r2SCAN+SOC gives Mo1 Nb1 Si6 Ti1 (No. 3) a volume per atom of 13.9 Å3/atom. r2SCAN+D3(BJ)-ATM predicts that Cs1 I5 Mg1 Rb2 (No. 71) has a volume per atom of 45.9 Å3/atom. GGA-PBEsol predicts that Pb4 S1 Se2 Te1 (No. 123) has a volume per atom of 29.1 Å3/atom. MACE-MPA-0 (machine-learned potential) gives Cd2 O3 Zn1 (No. 9) a volume per atom of 15.3 Å3/atom. r2SCAN+D3(BJ) gives Bi2Br4ICl (Cm) a volume per atom of 36.6 Å3/atom. PET-OMat-S (machine-learned potential) gives Co4 Ge6 Mo1 W1 (No. 139) a volume per atom of 13.5 Å3/atom. vdW-DF-cx gives Pb3 Si3 Sn2 (No. 35) a volume per atom of 31.6 Å3/atom. HSE06 hybrid DFT gives Al1 La1 Mg1 Pb2 (No. 156) a volume per atom of 29.1 Å3/atom. GFN1-xTB (tight binding) gives Al2 As3 Ga1 (No. 36) a volume per atom of 22.4 Å3/atom. r2SCAN meta-GGA predicts that Ca4 Ga1 Sb1 (No. 123) has a volume per atom of 33.7 Å3/atom. WC predicts that Ga2 S1 Se1 Te1 (No. 9) has a volume per atom of 28.4 Å3/atom. MACE-MPA-0 (machine-learned potential) gives As4 Ga2 Si1 Zn1 (No. 121) a volume per atom of 23.0 Å3/atom. HSE06 hybrid DFT gives Br1 Cl1 La2 O2 (No. 99) a volume per atom of 20.7 Å3/atom. GFN1-xTB (tight binding) gives TiSi4C5 (P3m1) a volume per atom of 11.3 Å3/atom. r2SCAN meta-GGA predicts that K2RuO2F (P-3m1) has a volume per atom of 14.0 Å3/atom. r2SCAN meta-GGA predicts that tin dioxide (No. 62) has a volume per atom of 11.6 Å3/atom. Measurements on SnO2 (P42/mnm) find a volume of 11.92 Å³/atom (diffraction).